KEuSiS4 in P2_1/m by r2SCAN meta-GGA → average volume per atom 25.3 A^3/atom [expt.: KEuSiS4 (P21): volume = 24.64 Å³/atom (170 K, diffraction)]
TiSnSe2 in P63/mmc by r2SCAN meta-GGA → average volume per atom 23.9 A^3/atom
Pd6In2As in P-62m by r2SCAN meta-GGA → average volume per atom 16.5 A^3/atom
C5H8O7P2S2 in C2/c by r2SCAN+rVV10 → average volume per atom 10.4 A^3/atom [expt.: volume = 10.60 Å³/atom (100 K, diffraction)]
Zr5Sb3 in P6_3/mcm by r2SCAN meta-GGA → average volume per atom 22.6 A^3/atom
phenakite-type Li2MoO4 by r2SCAN meta-GGA → average volume per atom 13.4 A^3/atom [expt.: volume = 13.49 Å³/atom (150 K, diffraction)]
Cu2Au5Si in Cmcm by r2SCAN meta-GGA → average volume per atom 15.7 A^3/atom
InPuCl5 in C2/c by r2SCAN+rVV10 → average volume per atom 29.5 A^3/atom